Crystal & Space group & Functional & Isotropic shear modulus [GPa] & Isotropic Young's modulus [GPa] & Isotropic Poisson's ratio & Elastic constant C11 [GPa] & Elastic constant C12 [GPa] & Elastic constant C13 [GPa] & experiment \\
\hline
siderite (FeCO3) & R-3c & revTPSS & 45.9 & 122 & 0.329 & 221 & 111 & 79.9 & shear modulus = 51 GPa (siderite, isotropic polycrystal average), Poisson's ratio = 0.32 (siderite), C11 = 229 GPa (by Brillouin spectroscopy), C12 = 112 GPa (by Brillouin spectroscopy), C13 = 75 GPa (by Brillouin spectroscopy); FeCO3 (siderite, R-3c): Young's modulus = 125 GPa (film, 298 K, average, polycrystalline corrosion scale grown on carbon steel, Vickers micro-indentation) \\
CuAs2O4 & P42/mbc & vdW-DF3-opt2 & 11.9 & 32.1 & 0.343 & 33.8 & 29.2 & 18.6 & - \\